Calculated properties

Crystal & Symmetry & Case & Functional & Remark & Result & expt. \\
\hline
SnGeO4 & P-421m & (100) surface, 6.9 Å film & CHGNet 0.3.0 (machine-learned potential) & - & specific surface energy 0.75 J m⁻² & - \\
Pd2PtCo3O6 & C2/m & - & DFT-PBEsol & - & cell length a 11.88 Å; cell length b 2.808 Å; c-axis lattice parameter 8.777 Å; mass per unit volume 9.341 g/cm3; mean nearest-neighbour distance 1.909 Å; β angle of the conventional unit cell 124.3 degrees & - \\
copper iodide (CuI) & P4/nmm & isolated sheet, thickness of 5 layers & GLLB-SC & - & m$_{h}$* (harmonic average over directions) 0.456 m_e & - \\
ordered Sc$_{0.5}$In$_{0.5}$N(010) surface & Pmmn & thickness t = 9.2 Å & DFT-r2SCAN & - & CBM depth below vacuum 2.47 eV & - \\
ordered Cd$_{0.25}$Zn$_{0.75}$S & - & (11$\bar{2}$0)-oriented film, slab thickness of about 8 Å, indexed in the ordered cell, S atoms nearest the surface replaced with O & DFT-PBE & - & CBM depth below vacuum 4.02 eV & - \\
LiHg$_{3}$ & P6$_{3}$/mmc & Cu$_{Li}$ center, doped at 1 in 6, biaxially strained by +1.2% in the (0001) plane & PET-MAD-S 1.6 (machine-learned potential) & - & energy of substitution 1.71 eV & - \\
Sn3PbSe4 & Pm-3m & Al substituting for Pb, 1 in 4 & DFT-HSE06 & doubtful & computed occupied-unoccupied gap 0.029 eV; net μ$_{spin}$ per cell 1 μ_B; largest atomic spin magnetic moment 0.094 μ_B & - \\
HfNbC$_{2}$ & - & (11$\bar{2}$0)-oriented film, slab thickness ca. 8 Å, Miller indices {110} referred to the underlying cubic lattice & DFT-PBE & - & cell length a 5.579 Å; cell length b 5.597 Å; mean nearest-neighbour distance 2.174 Å; thickness d from the bottommost to the topmost atom 6.371 Å & - \\
AgCu$_{2}$Al & Cmmm & - & DFT-PBE & - & cell length a 5.581 Å; cell length b 7.026 Å; c-axis lattice parameter 2.896 Å & - \\
ordered In$_{0.25}$Ga$_{0.25}$Al$_{0.5}$N & P1 & - & DFT-PBE & - & mass per unit volume 5.029 g/cm3; mean nearest-neighbour distance 1.944 Å; cell length a 6.195 Å; cell length b 6.211 Å; c-axis lattice parameter 6.523 Å; mean bond length at the Ga site for 4-fold coordination 1.982 Å & - \\
WGeSi(100) surface & C2/m & thickness t = 12.4 Å & DFT-PBEsol & - & work function Φ 4.54 eV & - \\
SnSTe & P3m1 & sheet, 2 layers & r2SCAN+D3(BJ) & - & electronic DOS in a window of about ±0.2 eV centered on the Fermi energy 0.253 states/eV per atom & - \\
Na$_{2}$SrCdSb$_{2}$ & Pmc2$_{1}$ & - & DFT-PBEsol & - & bulk modulus K 31 GPa & - \\
CaF2-type cobalt disilicide(111) surface & - & thickness t = 15.3 Å & AM05 & - & work function Φ 5.00 eV & CoSi2 (Fm-3m): work function 4.4 eV (approximate mid-value of reported values) \\
ordered AlP$_{0.5}$Sb$_{0.5}$ & Ima2 & As$_{P}$ center (site 2 of 2), sublattice concentration 1/8 & PET-MAD-S 1.6 (machine-learned potential) & - & energy of substitution 0.08 eV & - \\
wurtzite zinc(II) oxide(10$\bar{1}$0) surface & - & thickness t = 5.7 Å & DFT-PBEsol & - & valence band maximum below the vacuum level 5.92 eV & ionisation energy 7.82 eV ((10-10) face) \\
Sc2InAlO6 & R3 & neutral Al vacancy, 40-atom cell, from the pure elements & SevenNet-l3i5 (machine-learned potential) & - & ΔE$_{f}$ 10.64 eV & - \\
IrCo$_{2}$NiAl$_{4}$ & Pmmm & Cu$_{Co}$ center (site 1 of 2), doped with 25% copper & DFT-PBEsol & - & cell length a 2.900 Å; cell length b 5.821 Å; c-axis lattice parameter 5.766 Å; average bond length at the dopant site (8 nearest neighbors) 2.485 Å; volume change per atom 1.554 % & - \\
hexagonal Na3P & P63/mmc & (0001) surface, 4.4 Å film & DFT-PBE & - & computed lowest direct band-gap energy E$_{dir}$ 0.458 eV & - \\
Zr$_{4}$H$_{7}$O & P$\bar{4}$3m & Hf$_{Zr}$ center, sublattice concentration 1/8 & PET-OMat-S (machine-learned potential) & - & energy of substitution 0.22 eV & - \\
ordered Ga$_{0.75}$Al$_{0.25}$As$_{0.25}$Sb$_{0.75}$ & R3m & V$_{Sb}^{0}$ center (site 3 of 3), (0001) biaxial strain ε = -1.5% (indexed on the ordered crystal's axes), 32 atoms per cell, elemental reference states & PET-MAD-S 1.6 (machine-learned potential) & - & ΔE$_{f}$ 3.27 eV & - \\
low-cristobalite gallium orthophosphate(110) surface & - & thickness t = 9.9 Å & HSE06@PBE & - & valence band maximum below the vacuum level 9.46 eV & - \\
Ta$_{3}$VO$_{10}$ & Amm2 & Mo$_{Ta}$ center (site 3 of 3), sublattice concentration 1/9 & DFT-PBEsol & - & net μ$_{spin}$ per cell 1 μ_B; largest atomic spin magnetic moment 0.519 μ_B & - \\
perovskite KMgF3 & Pm-3m & - & DFT (LDA) & - & volume per atom 12.2 A^3/atom & volume 12.70 Å³/atom (diffraction) \\
ordered GaP$_{0.5}$Sb$_{0.5}$ & R3m & Sb$_{P}^{0}$ center, 28-site supercell & DFT-PBE & - & electronic DOS in a window of about ±0.4 eV centered on the Fermi energy 0.048 states/eV per atom & - \\
Li3As & Fm-3m & (110) surface, 6.5 Å film & PET-OMat-S (machine-learned potential) & - & specific surface energy 0.69 J m⁻² & - \\
In2TeSe & P63mc & Pb substituting for In (next to 1 In and 3 Te), 1 in 16 & rev-vdW-DF2 & doubtful: the moment doesn't fit the electron count, so bands are partly filled on this k-mesh & net μ$_{spin}$ per cell 0.556 μ_B; largest atomic spin magnetic moment 0.086 μ_B & - \\
Nb$_{2}$WMo$_{2}$(100) surface & C2/m & thickness t = 19.5 Å & revPBE & - & work function Φ 3.05 eV & - \\
Ca$_{3}$CdO$_{4}$(110) surface & P4/mmm & thickness t = 11.9 Å & DFT-PBE & - & valence band maximum below the vacuum level 3.77 eV & - \\
thortveitite-type indium disilicate(110) surface & - & thickness t = 5.1 Å & DFT (LDA) & - & computed lowest direct band-gap energy E$_{dir}$ 2.338 eV & - \\
ordered Ga$_{0.5}$Al$_{0.5}$N & - & (11$\bar{2}$0)-oriented film, film thickness ~8 Å & HSE06@PBE & - & computed lowest direct band-gap energy E$_{dir}$ 3.424 eV & - \\
chalcopyrite lithium indium telluride(110) surface & - & thickness t = 9.2 Å & PET-OMAD-S (machine-learned potential) & - & specific surface energy 0.32 J m⁻² & - \\